When BaTi2HfO6 (R32) (under an applied pressure of 6 GPa) is calculated with PET-OMat-S (machine-learned potential), the average volume per atom is 12.1 Å^3/atom.
We ran DFT-PBE on ideal β-cristobalite GeO2 (Fd-3m) and found that its average volume per atom is 21.5 Å^3/atom. When GeO2 (P42/mnm) is measured, the volume is 9.21 Å³/atom (diffraction).
We ran DFT-PBE on Ni10Ga3Al3 (Pm) and found that its average volume per atom is 11.8 Å^3/atom.
We ran DFT-PBEsol on CuMg (Pm-3m) and found that its average volume per atom is 15.1 Å^3/atom.